DFT results

Within r²SCAN+U, the (010) surface plane of Co$_3$Cr$_4$(PO$_4$)$_6$ in P$\bar{1}$, no. 2 (terminated by O (out of CrO$_3$) over CrO$_2$ (out of CrO$_3$) and P) is found to have a surface energy per unit area of 1.00 J/m^2. Germanium-site aluminum (Al$_\text{Ge}$) in MgGe$_2$O$_5$ in P$\bar{1}$, no. 2 (site 1b at 0 0 0.5) was studied in r²SCAN with HSE06 band edges (remark: further charges may be stable), where its ZPL position for electron capture by a center of charge 0 equals 3.02 eV, its relaxation energy E$_{rel}$ (electron capture, initial charge 0) equals 1.23 eV, its average phonon energy for electron capture in charge state 0 equals 65 meV, its lower bound on the Huang–Rhys factor S for electron capture in charge state 0 equals 18.9, its classical nonradiative multiphonon (NMP) barrier for electron capture in charge state 0 equals 0.65 eV and its peak emission energy E$_{em}$ for electron capture at charge 0 (if radiative) equals 1.79 eV. Within HSE06, oxygen-site chlorine (Cl$_\text{O}$) in Mg$_6$TiO$_8$ in Fm$\bar{3}$m, no. 225 (site 24e at 0.23 0 0) is found to have a (+1/0) thermodynamic transition level above the valence band edge of 4.12 eV and a (+1/0) thermodynamic transition level below the conduction band edge of 1.35 eV. Within r2SCAN, a randomly mixed alloy of Zr$_{2.5}$Sc$_{2.5}$Si$_3$ in P6$_3$/mcm, no. 193 is found to have a formation energy of -0.83 eV/atom. Within r2SCAN, the (100) surface plane of TiIrSi in Pnma, no. 62 (terminated by Ti over Ir) is found to have an E$_{vac}$ − E$_F$ of 3.14 eV. Within HSE06, a hydrogen interstitial defect (H$_\text{i}$) in BaSe$_3$ in P$\bar{4}$2$_1$m, no. 113 (remark: further charges may be stable) is found to have a (+1/−1) thermodynamic transition level above the valence band edge of 1.06 eV and a (+1/−1) thermodynamic transition level below the conduction band edge of 0.86 eV. A neutral vacancy on the oxygen sublattice (V$_\text{O}$) in Ba$_2$Bi$_2$O$_7$ in Imma, no. 74 (site 8h at 0 0.09 0.29, O-rich) was studied in r2SCAN, where its E$_f$ (unrelaxed) equals 1.62 eV and its change in total magnetic moment equals 0.0 μ_B. Within r²SCAN with HSE06 band edges, the beryllium self-interstitial (Be$_\text{i}$) in MgBeO$_2$ in Pna2$_1$, no. 33 (remark: further charges may be stable) is found to have a photoluminescence linewidth at room temperature for recombination of a valence-band hole with the defect in charge state +1 of 1.04 eV. Within r2SCAN, the (10$\bar{1}$0) surface plane of 14H-SiC (terminated by Si$_2$C$_2$ (out of Si$_5$C$_5$) over Si$_4$C$_4$ (out of Si$_5$C$_5$) and Si$_4$C$_4$, from the bulk band edges) is found to have a CBM depth below vacuum of 3.75 eV. Experimentally, SiC (4H, P63mc) has an electron affinity of 3.1 eV. A hydrogen interstitial defect (H$_\text{i}$) in AsS$_2$ in P2$_1$, no. 4 was studied in r²SCAN+rVV10 with HSE06 band edges (remark: further charges may be stable), where its (+1/−1) thermodynamic transition level above the valence band edge equals 1.35 eV and its (+1/−1) thermodynamic transition level below the conduction band edge equals 0.71 eV. Within r²SCAN+rVV10 with HSE06 band edges, a vacancy on the gallium sublattice (V$_\text{Ga}$) in Ga$_5$As$_3$Se$_3$ in Pmm2, no. 25 (site 1a at 0 0 0) (remark: further charges may be stable) is found to have a ZPL position for electron capture by a center of charge +1 of 0.84 eV, a relaxation energy E$_{rel}$ (electron capture, initial charge +1) of 0.62 eV, an average phonon energy for electron capture in charge state +1 of 8 meV, a lower bound on the Huang–Rhys factor S for electron capture in charge state +1 of 72.9 and a classical nonradiative multiphonon (NMP) barrier for electron capture in charge state +1 of 0.02 eV. The oxygen self-interstitial (O$_\text{i}$) in Ag$_2$CuAsO$_4$ in P1, no. 1 was studied in r²SCAN with HSE06 band edges (remark: further charges may be stable), where its photoluminescence linewidth at room temperature for recombination of a valence-band hole with the defect in charge state -1 equals 0.26 eV. Within r²SCAN with HSE06 band edges, the oxygen self-interstitial (O$_\text{i}$) in kieserite (MgSO$_4$·H$_2$O) is found to have a (+2/+1) thermodynamic transition level above the valence band edge of 0.73 eV, a (+2/+1) thermodynamic transition level below the conduction band edge of 6.95 eV, a (+1/0) thermodynamic transition level above the valence band edge of 1.22 eV, a (+1/0) thermodynamic transition level below the conduction band edge of 6.45 eV, a (0/−1) thermodynamic transition level above the valence band edge of 3.69 eV and a (0/−1) thermodynamic transition level below the conduction band edge of 3.98 eV. The (11$\bar{2}$0) surface plane of CdAlSbTe in R3m, no. 160 (terminated by CdAlSbTe over CdAlSbTe, from the bulk band edges) was studied in r²SCAN+rVV10, where its ionisation energy equals 5.19 eV. A randomly mixed alloy of Au$_{0.238}$Pt$_{0.762}$Al$_2$ in Fm$\bar{3}$m, no. 225 was studied in r2SCAN, where its ⟨d$_{NN}$(Au–Al)⟩ equals 2.61 angstrom and its ⟨d$_{NN}$(Pt–Al)⟩ equals 2.55 angstrom. The fluorine self-interstitial (F$_\text{i}$) in orthorhombic KCaF$_3$ in Pnma, no. 62 was studied in r²SCAN with HSE06 band edges, where its emission FWHM at room temperature for electron capture in charge state 0 equals 1.02 eV. Within r2SCAN, the (111) surface plane of Mn$_2$Co$_{21}$B$_6$ in Fm$\bar{3}$m, no. 225 (terminated by 7 Co over Co and, on the other side, terminated by Co over Mn) is found to have a surface energy γ̄ (mean of top and bottom surfaces) of 2.41 J/m^2 and an isotropic part of the mean tensile surface stress of 2.2 N/m. Within PBE0, the lanthanum–sulfur complex (La$_\text{Hf}$–S$_\text{O}$) in monoclinic HfO$_2$ (remark: La_Hf–S_O(+5) may not be converged; the host may rearrange around La_Hf–S_O(+3); the host may rearrange around La_Hf–S_O(+5); a level of La_Hf–S_O may be missing) is found to have a (+5/+3) thermodynamic transition level above the valence band edge of 1.53 eV. Within r2SCAN, enargite-type Cu$_3$SbS$_4$ is found to have a formation energy of -0.30 eV/atom. In experiments on Cu3SbS4 (I-42m), the formation enthalpy is -248 kJ/mol (powder, 298 K, EMF). Vacancy-assisted diffusion of substitutional titanium on zinc sites in wurtzite ZnO (net charge 0) was studied in RPA+ on HSE06's orbitals (remark: this method missed its lab check), where its (0 0 1) in-plane migration barrier equals 1.46 eV. BiPS$_4$ in Ibca, no. 73 was studied in r²SCAN+rVV10 with HSE06 band edges, where its n-type Fermi-level limit below the conduction band edge equals 0.42 eV. The (210) surface plane of Zn$_2$SiO$_4$-III in Pnma, no. 62 (terminated by O over Zn and O) was studied in r2SCAN, where its surface energy per unit area equals 0.82 J/m^2. The (001) surface of Yb3Cu4Ge4 in Immm (ending in Yb over 2 Cu) was studied in r2SCAN, where its E$_{vac}$ − E$_F$ equals 2.72 eV. Within DD-RSH-CAM, O vacancy in MgSO4 in Pnma (site 8d at 0.12 0.07 0.34) (remark: further charges may be stable) is found to have a (+2/0) thermodynamic transition level above the valence band edge of 4.11 eV and a (+2/0) thermodynamic transition level below the conduction band edge of 6.73 eV. O on As's site in CdInAsS in R3m (in the growth that favours it most) was studied in r²SCAN+rVV10 with HSE06 band edges, where its midgap formation energy equals 1.14 eV. The (001) surface plane of Sc$_2$S$_3$ in Fddd, no. 70 (terminated by ScS$_2$ over Sc$_2$S$_2$, from the bulk band edges) was studied in HSE06, where its ionisation energy equals 5.86 eV. Within r²SCAN+rVV10, As$_2$SeS$_2$ in R$\bar{3}$m, no. 166 is found to have a layer height h from lowest to highest nucleus of 6.27 angstrom, a strain ε of the layer when freed from the bulk of -0.2 %, a layer-to-layer distance in the crystal of 9.15 angstrom and a min. interlayer contact length of 3.59 angstrom. The (11$\bar{2}$0) surface plane of Ba$_3$Co(CN)$_3$ in P6$_3$/m, no. 176 (terminated by N over Ba, CN and Ba, from the bulk band edges) was studied in HSE06, where its CBM depth below vacuum equals 0.86 eV. A random alloy of AgIn0.233Al0.767O2 in R-3m was studied in r2SCAN, where its ⟨d$_{NN}$(In–O)⟩ equals 2.14 angstrom and its ⟨d$_{NN}$(Al–O)⟩ equals 1.93 angstrom. An isolated Ge solute atom in FeSi-type CoSi was studied in r2SCAN (remark: it replaces Si; with a chemical potential of -0.96 eV for the replaced atom), where its solution energy relative to the elemental solute equals 0.15 eV. A neutral vacancy on the manganese sublattice (V$_\text{Mn}$) in Sc$_3$MnGa$_3$Ge$_2$ in P$\bar{6}$2m, no. 189 (Mn-rich) was studied in r2SCAN, where its E$_f$ (unrelaxed) equals 0.99 eV and its change in total magnetic moment equals 3.6 μ_B. Within r2SCAN, the (101) surface plane of HfTiCu$_2$Sn$_4$ in P4mm, no. 99 (terminated by half a plane of Sn over Sn) is found to have an E$_{vac}$ − E$_F$ of 4.53 eV.